DFT results

compound  symmetry  expt.  theory  remark  result
omega-phase Zr  -  a = 5.04, c = 3.132 Å (synchrotron X-ray diffraction), density = 6.59 g/cm³ (ω)  LDA  -  lattice constant a 4.926 Å; lattice constant c 3.088 Å; density 7.004 g/cm³; mean distance to the nearest neighbour 2.925 Å
Pb4Zn2Se4TeS  No. 38  -  PBEsol  -  density 7.575 g/cm³; mean distance to the nearest neighbour 2.625 Å; lattice constant a 6.041 Å; lattice constant b 6.040 Å; lattice constant c 17.24 Å; mean distance from the Zn site to its 6 nearest neighbours 2.842 Å
BaSrHfSnO6  No. 216  -  PBEsol  doubtful  hole mass (harmonic mean over directions) 1.157 m_e
GaScInN3  No. 44  -  PBE  -  energy of formation -0.50 eV per atom